First-principles data

In the lab, BaCdO2 (Pnma) shows a volume of 16.86 Å³/atom (diffraction).
Q: What does OFR2 give for BaCdO2 (P4/mmm)?
A: The volume per atom is 17.1 Å³/atom.

Q: What does PET-OMat-S (machine-learned potential) give for MgAu₂In (Fm3̄m)?
A: The volume per atom is 19.3 Å³/atom.

Q: What does DFT-PBEsol give for InAl₅As₄Sb₂ (P3m1)?
A: The volume per atom is 25.7 Å³/atom.

Task: estimate the DFT-r2SCAN result for ordered Sn₀.₅Ge₀.₁₂₅Si₀.₃₇₅ (P3m1).
Answer: volume per atom 27.4 Å³/atom

When unstrained Nb3Sn (Pm-3n) is measured, the volume is 18.42 Å³/atom (diffraction).
Q: What does DFT-HSE06 give for A15 Nb3Sn (Pm-3n) (-1% biaxial strain in the (110) plane)?
A: The volume per atom is 18.4 Å³/atom.

Task: estimate the DFT-PBEsol result for Hf₃Zr₃PdSb₂ (P6̄2m) (+1.5% biaxial strain in the (0001) plane).
Answer: volume per atom 21.3 Å³/atom

Task: estimate the MEAM (force field) result for Nb₈Fe (Fmmm).
Answer: volume per atom 17.2 Å³/atom

Q: What does SevenNet-l3i5 (machine-learned potential) give for Hf₂CoNiSi₄ (Pm)?
A: The volume per atom is 14.3 Å³/atom.